DFT results

- NiCo₄Ru₄Fe in No. 83: BLYP computed band gap 0.00 eV
- In₅AuLa in No. 123, Pb substitutional on In (Pb_In) (12-fold site), 1 out of 20: HSE06 density of states within about 0.4 eV of the Fermi level 0.385 states/eV per atom
- Ti5Co6Zn in Immm, (001) surface, 12.4 Å film: PET-OMat-S (machine-learned potential) surface energy 2.00 J/m2
- GaPt₂SrGe in No. 129, (100) surface, 6.5 Å thick film: HSE06 computed band gap 0.00 eV
- SnTi₂N in No. 160, (112̄0) surface, 4.6 Å thick film: PBEsol computed band gap 0.00 eV
- ZnTe in P6422, (11-20) surface, 9.2 Å film: PET-OMat-S (machine-learned potential) surface energy 0.27 J/m2 [experiment: ZnTe (F-43m): surface energy 0.56 J/m² ((110) face, fracture energy, fracture experiments)]
- ZnBeGe₂As₄ in No. 5: r2SCAN (remark: doubtful) electron effective mass 0.22 m_e
- GaCuRhTa in No. 216, neutral Ga-on-Rh antisite defect (Ga_Rh), 32-site supercell, all Δμ = 0 relative to the elemental phases: PET-MAD-S 1.6 (machine-learned potential) formation energy 2.45 eV
- Pd₃Se₂ in No. 155, (0001) surface, 5.2 Å thick film: PBEsol mean distance to the nearest neighbour 2.429 Å, distance between the film's outermost nuclei 4.106 Å, shortest distance between two atoms 2.411 Å
- Cu₃Ni₂Pt in No. 166: r2SCAN+rVV10 density of states within about 0.4 eV of the Fermi level 0.719 states/eV per atom, spin polarisation near the Fermi level -50.24 %, largest spin moment on one atom 0.684 μB
- ZrHf₂S₃Se₃ in No. 8: HSE06+D3 volume 24.4 Å³/atom
- ZnRhHfSc in No. 216, neutral Hf-on-Zn antisite defect (Hf_Zn), cell size N_atoms = 32: r2SCAN density of states within about 0.4 eV of the Fermi level 0.709 states/eV per atom
- ordered W₀.₁₈₇₅Mo₀.₈₁₂₅ in No. 38: HSE06 density of states within about 0.4 eV of the Fermi level 0.445 states/eV per atom
- In₅Pt in No. 140, neutral In-site vacancy (V_In) (9-fold site), cell size N_atoms = 24: r2SCAN mean outward shift of the defect site's first shell of neighbours -0.093 Å, largest shift of a host atom 0.462 Å
- Ni₆ZrGe₆ in No. 162, Al substitutional on Ge (Al_Ge) (site 2 of 3), 1 out of 18: r2SCAN+SOC density of states within about 0.4 eV of the Fermi level 0.611 states/eV per atom
- AlZnCu₂Sc₄ in No. 166, neutral Zn-on-Cu antisite defect (Zn_Cu), cell size N_atoms = 32: r2SCAN mean outward shift of the defect site's first shell of neighbours 0.008 Å, largest shift of a host atom 0.150 Å
- AuPd₂Pt in No. 12, Ag substitutional on Au (Ag_Au), 1 out of 9: MACE-MPA-0 (machine-learned potential) substitution energy -0.06 eV
- B2 AlPd, Zr substitutional on Pd (Zr_Pd), 1 out of 16: HSE06 density of states within about 0.4 eV of the Fermi level 0.328 states/eV per atom
- Al₅NiCo₂Ru₂ in No. 38, (010) surface, 8.1 Å thick film: r2SCAN mean distance to the nearest neighbour 2.490 Å, distance between the film's outermost nuclei 6.284 Å, shortest distance between two atoms 2.434 Å
- Ga₂ZnY₃ in No. 164, neutral Y-site vacancy (V_Y) (next to 7 Ga and 1 Zn), cell size N_atoms = 36: HSE12s density of states within about 0.4 eV of the Fermi level 0.494 states/eV per atom
- monoclinic InVO4 in C2/m, Zr substituting for In (site 2 of 2), 1 in 4: optB88-vdW (remark: doubtful: it includes the strain energy of another functional's geometry) substitution energy -4.99 eV
- SnSrTeO₆ in No. 149: MACE-MPA-0+D3(BJ) (machine-learned potential) volume 14.9 Å³/atom
- Co7Pd2Ni5 in P3m1: PET-OMat-S (machine-learned potential) shear modulus (Hill average) 76.79 GPa, Young's modulus (Hill average) 202.2 GPa, elastic constant C11 306.8 GPa, elastic constant C12 138.3 GPa, elastic constant C13 109.5 GPa, elastic constant C33 326.4 GPa
- Pt₉FeZr₂ in No. 123, W substitutional on Zr (W_Zr), 1 out of 4: r2SCAN (remark: not the ground state) substitution energy 3.88 eV
- alpha-GaAgO₂, Hg substitutional on Ag (Hg_Ag), Hg doping level: 14.3%: HSE06 computed widest gap near the Fermi level 1.105 eV, computed gap between filled and empty levels 0.000 eV [experiment: undoped GaAgO2 (α, delafossite, R-3m): band gap 2.38 eV]
- Si2GeO6 in C2: PBEsol bulk modulus 35 GPa
- Pt2Si in I4/mmm: TM density of states within about 0.4 eV of the Fermi level 0.278 states/eV per atom
- Al₃Co₂Fe in No. 123, (110) surface, 4.0 Å thick film: HSE06 density of states within about 0.2 eV of the Fermi level 0.238 states/eV per atom, spin polarisation near the Fermi level 19.05 %, largest spin moment on one atom 2.860 μB
- Cu₂MgSe₂ in No. 166, (112̄0) surface, 11.7 Å thick film: r2SCAN+D3(BJ)-ATM ionization potential 4.95 eV
- cubic antiperovskite Ca₃GeO, Pb substitutional on Ca (Pb_Ca), 1 out of 21: HSE06 computed widest gap near the Fermi level 0.768 eV, computed gap between filled and empty levels 0.768 eV [experiment: Ca3GeO (Imma): optical gap 0.8 eV (from a Tauc plot for a direct gap, at room temperature, by diffuse reflectance, on a pressed powder)]
- Rh₂Mo in No. 62, (100) surface, 7.1 Å thick film: r2SCAN mean distance to the nearest neighbour 2.617 Å, distance between the film's outermost nuclei 5.402 Å, shortest distance between two atoms 2.567 Å
- Al₂CaTe₄ in No. 97: HSE06 formation energy -0.91 eV/atom